Computed values

crystal & symmetry & system & functional & remark & result & lab value \\
\hline
CsTaS3 & P63mc, #186 & +2% (0001) biaxial strain, out-of-plane dimension fixed & rev-vdW-DF2 & - & calculated smallest direct gap 0.518 eV & - \\
Al2S3 & P-3m1, #164 & - & PBE0 & - & calculated band gap 2.58 eV & Al2S3 (α, P61): band gap = 4.1 eV (300 K) \\
Sn3Zr3C4Ge2 & P3m1, #156 & - & r2SCAN+rVV10 & doubtful: it includes the strain energy of another functional's geometry & formation energy 0.14 eV per atom & - \\
Cr3Si-type Ti3Pt & - & +3% [111] uniaxial strain, lateral dimensions fixed & MEAM (force field) & - & energy relative to the unstrained cell 9.268 meV/atom; uniaxial stress, positive in tension 5.864 GPa & - \\
HfNbTe4 & - & sheet & PBEsol & - & mean distance to the nearest neighbour 2.812 Å; height between the outermost atoms 3.661 Å; lattice constant a 3.734 Å; lattice constant b 6.492 Å; mean distance from the Te site to its 3 nearest neighbours 2.823 Å & - \\
Ga2SeS & P-6m2, #187 & - & LDA & doubtful: it includes the strain energy of another functional's geometry & formation energy -0.62 eV per atom & - \\
Mg2Hg2SeTe3 & Pmm2, #25 & - & PW91 & doubtful: it includes the strain energy of another functional's geometry & formation energy -0.59 eV per atom & - \\
rock-salt InN & - & - & r2SCAN & - & density 8.443 g/cm³; mean distance to the nearest neighbour 2.331 Å; lattice constant a 4.662 Å; mean distance from the In site to its 6 nearest neighbours 2.331 Å & InN (wurtzite, P63mc): density = 6.88 g/cm³ (300 K) \\
simple cubic Ge & - & - & PBEsol & - & density 6.362 g/cm³; mean distance to the nearest neighbour 2.666 Å; lattice constant a 2.666 Å; mean distance from the Ge site to its 6 nearest neighbours 2.666 Å & Ge (diamond, Fd-3m): density = 5.32 g/cm³ (298 K) \\
BiSbS3 & C2, #5 & - & CHGNet 0.3.0 (machine-learned potential) & doubtful: it relaxed to a cell whose proportions differ from the given one's by over 8% & volume 26.3 Å³ per atom & - \\
rock-salt CrN & Fm-3m, #225 & - & PBEsol & not the ground state & volume 8.3 Å³ per atom & volume = 8.92 Å³/atom (diffraction) \\
SnSSe & C2/m & -1% uniaxial strain along [010] & GW (G₀W₀@PBEsol) & - & calculated smallest direct gap 1.595 eV & - \\
ZnCr2O4 & Fd-3m & no spin & PBEsol & - & lattice constant a 8.134 Å; density 5.761 g/cm³; mean distance to the nearest neighbour 1.909 Å & ZnCr2O4 (Fd-3m): density = 5.29 g/cm³ (298 K); ZnCr2O4 (spinel, Fd-3m): a = 8.32 Å \\
TiWCu6 & Pmm2 & - & LDA & - & density of states within about 0.2 eV of the Fermi level 0.400 states/eV per atom & - \\
BiGaN2 & R-3m, #166 & - & optB88-vdW & - & lowest optical phonon at the zone centre (negative if imaginary) -136.8 cm⁻¹ & - \\
Ta4Ti2C3N3 & P-62m, #189 & - & SevenNet-l3i5 (machine-learned potential) & - & bulk modulus 286 GPa & - \\